Task: estimate the PBEsol result for FeIrNi (I4mm).
Answer: bulk modulus K 250 GPa

Task: estimate the r2SCAN result for Ag₃NiIn₂ (Pm, no. 6) (remark: doubtful).
Answer: D(E) averaged from about 0.4 eV below to about 0.4 eV above EF 0.383 states/eV per atom

Task: estimate the r2SCAN result for CsYIn₂I₂Br₄ (P1, no. 1).
Answer: bulk modulus K 8 GPa

Q: What does GFN1-xTB (tight binding) give for ordered MoS₁.₇₅Se₀.₂₅ (Cm, no. 8) (remark: doubtful: it relaxed to a cell whose proportions differ from the given one's by over 8%)?
A: The CBM effective mass is 0.81 m0.

Q: What does PBEsol give for Au₃CuAg₂ (C2/m, no. 12) (-1.5% uniaxial strain along [010])?
A: The D(E) averaged from about 0.2 eV below to about 0.2 eV above EF is 0.252 states/eV per atom, the energy difference ΔE with respect to the unstrained lattice is 0.371 meV atom⁻¹ and the stress along the uniaxial loading direction (positive for tension) is -0.493 GPa.

Q: What does r²SCAN+rVV10 give for TiV₂Mo (Fm-3m, no. 225)?
A: The volume per atom is 14.6 Å^3/atom.

Q: What does r²SCAN+rVV10 give for 3R-tantalum disulphide (+1% biaxial strain in the (0001) plane)?
A: The theoretical Eg is 0.00 eV.

Task: estimate the PBEsol result for monoclinic aluminum orthoniobate (C2/m, no. 12) (-1% biaxial strain in the (001) plane) (remark: without LO-TO splitting).
Answer: highest-frequency Γ mode without LO–TO splitting 923 cm⁻¹

Task: estimate the LDA result for magnesium selenide (P4₂/mnm, no. 136) (+3.38% shear strain between [001] and [110]).
Answer: theoretical Eg 2.35 eV
Experiment gives unstrained MgSe (zinc blende, F-43m) a band gap of 4.05 eV (300 K).

Task: estimate the SevenNet-l3i5 (machine-learned potential) result for wurtz-stannite Cu₂CdSiSe₄ (+2% uniaxial strain along [010]).
Answer: volume per atom 23.3 Å^3/atom

Q: What does r2SCAN give for CaMg2Ag2 (I4/mmm) (+2% biaxial strain in the (100) plane)?
A: The lowest optical-branch frequency at the BZ center (negative for an imaginary mode) is 80.37 cm⁻¹.

Q: What does SOGGA give for Zr₂AgCd (P4/mmm, no. 123) (remark: without LO-TO splitting)?
A: The highest-frequency Γ mode without LO–TO splitting is 179 cm⁻¹.

Task: estimate the r²SCAN+D3(BJ) result for Ba₂SeH₂ (I4/mmm, no. 139) (-0.5% biaxial strain in the (100) plane).
Answer: energy difference ΔE with respect to the unstrained lattice 0.324 meV atom⁻¹ and avg. in-plane stress (+ = tension) -0.437 GPa

Task: estimate the LDA+U result for RuP4 (C2221).
Answer: isotropic shear modulus μ (Hill approximation) 113.5 GPa, VRH-averaged elastic modulus E 278.3 GPa, polycrystalline Poisson's ratio ν (Hill average) 0.226, longitudinal acoustic velocity (polycrystalline average) 8.060 km/s and transverse wave speed cT in a polycrystalline solid 4.793 km/s

Q: What does HSE06 give for SrPdZnAl2 (I4mm)?
A: The theoretical Eg is 0.00 eV.

Task: estimate the PBEsol result for ordered PbSe₀.₇₅S₀.₂₅ (Cm, no. 8) (remark: doubtful).
Answer: theoretical Eg 0.84 eV

Task: estimate the r2SCAN result for ordered BeCd₀.₅Zn₁.₅Se₃ (P3m1, no. 156).
Answer: lowest optical-branch frequency at the BZ center (negative for an imaginary mode) 30.99 cm⁻¹, relative permittivity εr (electronic contribution, averaged over directions) 6.081 and long-wavelength refractive index n∞ averaged over polarisation directions 2.466

Q: What does r2SCAN give for GaAl₃N₃As (P3m1, no. 156)?
A: The a-axis lattice constant is 3.311 Å, the density is 4.222 g/cc, the nearest-neighbor distance averaged over all atoms is 1.973 Å, the minimum first-shell distance around N is 1.891 Å and the largest N–ligand distance in the first coordination shell is 2.001 Å.

Q: What does PBEsol give for ordered Cs₀.₅Na₀.₅LiSe (P4mm, no. 99)?
A: The volume per atom is 25.8 Å^3/atom.

Task: estimate the r²SCAN+rVV10 result for Zr3Co4Zn (R-3m).
Answer: D(E) averaged from about 0.2 eV below to about 0.2 eV above EF 0.402 states/eV per atom, spin polarization near the Fermi level 38.70 % and max. atomic spin moment ms 1.217 Bohr magnetons

Task: estimate the HSE06 result for Zr₇Mo (P4/mmm, no. 123) (remark: without LO-TO splitting).
Answer: highest-frequency Γ mode without LO–TO splitting 202 cm⁻¹

Q: What does HSE06 give for Zr₄ZnSiC₂ (P-6m2, no. 187) (remark: doubtful: it includes the strain energy of another functional's geometry)?
A: The E_f is -0.75 eV atom⁻¹.

Q: What does HSE06 give for ordered Hg₀.₂₅Zn₀.₅Cd₀.₂₅S₀.₂₅Se₀.₇₅ (Cm, no. 8) (+1.5% biaxial strain in the (001) plane, other dimensions held)?
A: The lowest optical-branch frequency at the BZ center (negative for an imaginary mode) is 32.33 cm⁻¹.

Q: What does MACE-MPA-0 (machine-learned potential) give for K₂AcYSe₄ (P2/m, no. 10)?
A: The lowest optical-branch frequency at the BZ center (negative for an imaginary mode) is 55.62 cm⁻¹.

Q: What does r2SCAN give for tetragonal yttrium oxide fluoride (P4/nmm, no. 129) (+1.5% shear strain between [110] and [001])?
A: The theoretical direct gap Eg,dir is 5.837 eV.
Experimentally, unstrained YOF (R-3m) has a band gap of 7.2 eV (powder).

Task: estimate the r2SCAN result for magnesium carbodiimide (R-3m, no. 166) (+2% biaxial strain in the (11-20) plane) (remark: doubtful: two programs disagree under PBEsol).
Answer: average κL at 300 K 21.82 W m⁻¹ K⁻¹, c-axis component of the lattice thermal conductivity tensor at 300 K 27.18 W m⁻¹ K⁻¹ and orientation-averaged phonon thermal conductivity at 300 K for isotopically pure material 22.60 W m⁻¹ K⁻¹

Task: estimate the r²SCAN+D3(BJ)-ATM result for LaBi₂O₄Br (P4/mmm, no. 123).
Answer: low-frequency dielectric constant 30.0

Task: estimate the PET-OMAD-S (machine-learned potential) result for ordered Mg₀.₂₅Zn₀.₂₅Hg₀.₅S (I-42m, no. 121).
Answer: E_f -0.65 eV atom⁻¹

Task: estimate the r2SCAN result for Rb2GeF2Cl4 (I4/mmm) (on the lattice of Cs2GeF2Cl4).
Answer: lowest optical-branch frequency at the BZ center (negative for an imaginary mode) -33.67 cm⁻¹, relative permittivity εr (electronic contribution, averaged over directions) 2.272, long-wavelength refractive index n∞ averaged over polarisation directions 1.507 and double refraction (ne − no) -0.080

Task: estimate the PBEsol+DMFT result for Ba2CuO3 (Immm) (+0.5% uniaxial strain along [001]).
Answer: maximum long-time d-shell magnetic moment in the paramagnetic phase 0.053 Bohr magnetons, largest instantaneous d-shell magnetic moment 0.688 Bohr magnetons and mass enhancement factor 1.198

Q: What does r2SCAN give for Mn2As (P4/nmm)?
A: The D(E) averaged from about 0.2 eV below to about 0.2 eV above EF is 0.524 states/eV per atom, the spin polarization near the Fermi level is -9.23 % and the max. atomic spin moment ms is 4.022 Bohr magnetons.
Experimentally, Mn2As (P4/nmm) has an ordered moment of 3.7 μB (tetragonal, powder, for Mn, Mn(I) site, neutron diffraction).

Q: What does GAM give for Zr₂AgIn (Pmmm, no. 47)?
A: The E_f is -0.06 eV atom⁻¹.